Within LDA, a 2D sheet of Nb2O3PdS3 [Cm] (1 layer) (remark: doubtful) is found to have an E_vac − E_F of 5.67 eV.
a (110)-oriented NbRu2Ti surface [Fm-3m] (4.4 Å film) was studied in GGA-PBE, where its E_vac − E_F equals 4.27 eV.
Within LDA, a (100) film of IrRh5 (about 13 Å thick ({111} on the underlying cubic axes), with Co for the outermost Rh) is found to have an E_vac − E_F of 5.09 eV.
A 2D sheet of MoS4Ta [Pm] (2 layers) was studied in PBE+D3(BJ), where its E_vac − E_F equals 6.00 eV.
a (11-20)-oriented AgAu surface [R-3m] (4.4 Å film) was studied in GGA-PBE, where its E_vac − E_F equals 4.77 eV.
Within RPBE, a (10-10)-oriented ordered Hf0.5Ti0.5N surface [P-3m1] (7.9 Å film) is found to have an E_vac − E_F of 3.53 eV.
a (0001)-oriented ordered Sn0.5Ge0.5 surface [P-6m2] (21.6 Å film, hydrogen-capped) was studied in LDA, where its E_vac − E_F equals 4.17 eV.
a (110)-oriented AlSiY surface [Cmcm] (3.7 Å film) was studied in GGA-PBE, where its E_vac − E_F equals 3.18 eV.
Within RPBE, a (10-10)-oriented CuPtSn2 surface [P-3m1] (7.0 Å film) is found to have an E_vac − E_F of 4.01 eV.
Within GGA-PBE, a (100)-oriented NbO4Ti surface [Cmmm] (13.2 Å film) is found to have an E_vac − E_F of 4.92 eV.
A 2D sheet of LaTe3 [Cmcm] (2 layers) was studied in PBE+D3(BJ), where its E_vac − E_F equals 4.99 eV. In experiments on LaTe3 (Cmcm), the work function is 4.7 eV (film, 20 nm, (010) face, Kelvin probe force microscopy immediately after exfoliation).
A neutral P-on-Fe antisite (P_Fe) in a sheet of FePS3 (30-atom cell) was studied in LDA, where its E_vac − E_F equals 4.53 eV.
A film with its surfaces parallel to the (11-20) planes of CoPd (about 8 Å thick, with Fe for the outermost Pd) was studied in GGA-PBE, where its E_vac − E_F equals 4.03 eV.
The (001) surface of HfTa2C3 [I4/mmm] (13.5 Å film) was studied in GGA-PBEsol, where its E_vac − E_F equals 3.72 eV.
Within r²SCAN, Cd substituting for Ga (next to 1 Ga and 3 Te) in a sheet of Ga2TeSe (5.56% Cd) (remark: doubtful) is found to have an E_vac − E_F of 5.74 eV.
A film with its surfaces parallel to the (100) planes of InPd3 (about 8 Å thick ({110} on the underlying tetragonal axes), with Tl for the outermost In) was studied in PW91, where its E_vac − E_F equals 4.62 eV.
Within rev-vdW-DF2, the (100) surface of NbAs [I41md] (6.9 Å film) is found to have an E_vac − E_F of 4.81 eV.
a (010)-oriented As2CrV surface [Pmc2_1] (12.3 Å film) was studied in r²SCAN, where its E_vac − E_F equals 3.42 eV.
a (11-20)-oriented theta-NTa surface [P-6m2] (5.9 Å film) was studied in GGA-PBEsol, where its E_vac − E_F equals 4.45 eV. As measured, NTa (phase not stated) has a work function of 4.3 eV (film, approximate, gate metal).
Within r²SCAN, a (100)-oriented rutile O2Ru surface (11.2 Å film) is found to have an E_vac − E_F of 5.81 eV. As measured, O2Ru (P42/mnm) has a work function of 5 eV.
The (001) surface of TaNb4N5 [I4/m] (6.5 Å film) was studied in GGA-PBE, where its E_vac − E_F equals 3.09 eV.
Within GGA-PBEsol, the (001) surface of MnCu5 [P2/m] (19.0 Å film) is found to have an E_vac − E_F of 4.77 eV.
Within r²SCAN, a (010)-oriented CMoN2Ta2 surface [Amm2] (18.2 Å film) is found to have an E_vac − E_F of 4.50 eV.
a (001)-oriented β-O2Sb surface (3.9 Å film) was studied in r²SCAN, where its E_vac − E_F equals 6.29 eV.
a (001)-oriented NiPd3 surface [C2/c] (8.8 Å film) was studied in LDA, where its E_vac − E_F equals 5.55 eV.
a (100)-oriented BaNiS2 surface [P4/nmm] (4.4 Å film) was studied in GGA-PBEsol, where its E_vac − E_F equals 3.80 eV.
Within RPBE, a (10-10)-oriented Ru surface (14.1 Å film) is found to have an E_vac − E_F of 4.35 eV. Measurements on it find a work function of 4.6 eV (single crystal, (10-10) face, recommended from several methods).
A film with its surfaces parallel to the (110) planes of CTa (about 8 Å thick, with Nb for the outermost Ta) was studied in GGA-PBEsol, where its E_vac − E_F equals 4.04 eV.
a (0001)-oriented corundum-type O3Ti2 surface (6.9 Å film) was studied in GGA-PBEsol, where its E_vac − E_F equals 3.15 eV. Experimentally, O3Ti2 (R-3c) has a work function of 3.9 eV (single crystal, (10-12) face, UHV cleaved).
a (001)-oriented MnP-type CrP surface (11.8 Å film) was studied in WC (remark: doubtful), where its E_vac − E_F equals 4.88 eV.
Within GGA-PBEsol, a (100)-oriented CoSiV surface [Pnma] (11.9 Å film) is found to have an E_vac − E_F of 4.95 eV.
Within r²SCAN, a (001) film of NiSi (about 8 Å thick) is found to have an E_vac − E_F of 4.57 eV.